Within PBE+D4, In3GaSe3S (Cm) is found to have a calculated bandgap of 0.5 eV.

Within PBEsol+D3, a (0001)-oriented trigonal Te surface (10.0 Å film) is found to have a calculated bandgap of 0.0 eV. As measured, bulk Te (P3121) has a band gap of 0.34 eV (300 K).

a (10-10)-oriented NiAs-type CrTe surface (3.5 Å film) was studied in DFT-PBE, where its calculated bandgap equals 0.0 eV. As measured, bulk CrTe (B8_1 (NiAs type), P63/mmc) has a band gap of 0 eV (metallic, no gap).

A 2D sheet of Sn2S3Se (C2/m) (1 layer) was studied in TPSS, where its calculated bandgap equals 1.1 eV.

LaYO3 (lanthanum yttrium oxide) (C2/m) was studied in DFT-HSE06, where its calculated bandgap equals 5.4 eV.

Within PBE0@PBE, the (110) surface of Ge2N2O (Cmc21) (4.9 Å film) is found to have a calculated bandgap of 4.1 eV.

The (001) surface of ZnSnO3 (C2/m) (11.8 Å film) was studied in DFT-r2SCAN, where its calculated bandgap equals 2.2 eV. In experiments on bulk ZnSnO3 (R-3), the band gap is 3.7 eV (powder, optical absorption).

Within DFT-PBEsol, the (010) surface plane of CrTaO4 (chromium tantalum oxide) (Cmmm) (13.1 Å film) is found to have a calculated bandgap of 0.0 eV. When bulk CrTaO4 (alloy, P42/mnm) is measured, the band gap is 2.82 eV (UV-vis diffuse reflectance).